Task: estimate the r²SCAN+rVV10 result for MgRuAlB<sub>6</sub> (Pbam).
Answer: cell volume per atom 9.0 A^3/atom

Task: estimate the DFT-r2SCAN result for CsWO<sub>3</sub> (Pm-3m).
Answer: cell volume per atom 13.3 A^3/atom

As measured, TlCo2S2 (I4/mmm) has a volume of 18.13 Å³/atom (diffraction).
Task: estimate the DFT-r2SCAN result for ThCr2Si2-type TlCo<sub>2</sub>S<sub>2</sub>.
Answer: cell volume per atom 18.8 A^3/atom

Q: What does r²SCAN+rVV10 give for GeSbTe (P3m1)?
A: The cell volume per atom is 28.7 A^3/atom.

Task: estimate the DFT-r2SCAN result for Hf<sub>2</sub>ZrB<sub>4</sub>C (R-3m).
Answer: cell volume per atom 10.7 A^3/atom

Q: What does DFT-r2SCAN give for LiYAlB<sub>6</sub> (Pmma)?
A: The cell volume per atom is 9.7 A^3/atom.

Q: What does DFT-r2SCAN give for Ti<sub>2</sub>NbRe (Fm-3m)?
A: The cell volume per atom is 16.1 A^3/atom.

Task: estimate the DFT-r2SCAN result for Sr<sub>2</sub>AgCd<sub>2</sub>V<sub>3</sub>O<sub>12</sub> (I4<sub>1</sub>/acd).
Answer: cell volume per atom 13.8 A^3/atom